First-principles data

Task: estimate the PET-OMAD-S (machine-learned potential) result for CdO2Zn [No. 156] ((0001) plane strained biaxially by +1.2%) (remark: without LO-TO splitting).
Answer: top zone-centre optical mode 518 cm^-1

Q: What does PET-OMat-S (machine-learned potential) give for La3V3Tl2C2 [P-4m2] (remark: without LO-TO splitting)?
A: The top zone-centre optical mode is 583 cm^-1.

Q: What does DFT (LDA) give for BaHfO6SrTi [No. 25] (-4.5% (001) biaxial strain, out-of-plane dimension fixed) (remark: without LO-TO splitting)?
A: The top zone-centre optical mode is 983 cm^-1.

Task: estimate the PET-OMat-S (machine-learned potential) result for hcp Pd [No. 194] (remark: without LO-TO splitting).
Answer: top zone-centre optical mode 205 cm^-1

Task: estimate the Tersoff (force field) result for GeSi3 [No. 10] ((001) plane strained biaxially by +1.6%) (remark: without LO-TO splitting).
Answer: top zone-centre optical mode 516 cm^-1
In the lab, Si0.75Ge0.25 (diamond-type random alloy, Fd-3m) shows a highest zone-centre phonon of 502 cm⁻¹ (film, 300 K, Raman scattering).

Q: What does DFT-PBE give for CdCeNi4 [No. 216] (uniaxial [001] strain of -1.5%) (remark: without LO-TO splitting)?
A: The top zone-centre optical mode is 286 cm^-1.

Task: estimate the DFT-PBE result for AsGaInN [No. 24] (remark: without LO-TO splitting).
Answer: top zone-centre optical mode 482 cm^-1

Task: estimate the PET-OMAD-S (machine-learned potential) result for W2MoSi6 [C222] (+2% biaxial strain in the (001) plane) (remark: without LO-TO splitting).
Answer: top zone-centre optical mode 414 cm^-1